gallium-I, +1% biaxial strain parallel to (100); SevenNet-0 (machine-learned potential) (remark: doubtful: it relaxed to a cell whose proportions differ from the given one's by over 8%; without LO-TO splitting); highest zone-center phonon frequency 181 cm⁻¹ [experiment: unstrained Ga (Cmce): highest zone-centre phonon = 246 cm⁻¹ (Raman scattering)]
AlGaN2 (space group P3m1), -2.4% biaxial strain parallel to (0001); PET-OMAD-S (machine-learned potential); lowest optical phonon at the zone centre (negative if imaginary) 168.8 cm⁻¹
Ni2MnHg (space group Fm-3m); r2SCAN; volume 13.8 Å³ per atom
Fe4TiLaSi4 (space group C2/m), under uniaxial strain of -1.5% in the [010] direction; PBE; density of states within about 0.2 eV of the Fermi level 0.971 states/eV per atom; spin polarisation near the Fermi level -22.14 %; energy relative to the unstrained cell 1.540 meV/atom; uniaxial stress, positive in tension -2.248 GPa
GeSnO3 (space group Pm-3m), fixed GeTiO3 cell; HSE06; calculated smallest direct gap 3.497 eV
bixbyite Al2O3 (space group Ia-3); HSE06@PBE; calculated smallest direct gap 7.361 eV [experiment: Al2O3 (α, R-3c): band gap = 8.7 eV (single crystal)]
Sb2OSeTe (space group R3m); LDA (remark: doubtful: the gap is so narrow that the bands may be crossed or inverted); calculated band gap 0.12 eV
MoAs (space group I41md); PBEsol; lattice constant a 3.326 Å; lattice constant c 11.50 Å; density 8.918 g/cm³; mean distance to the nearest neighbour 2.535 Å; shortest distance from Mo to its first shell of neighbours 2.535 Å; longest distance from Mo to its first shell of neighbours 2.548 Å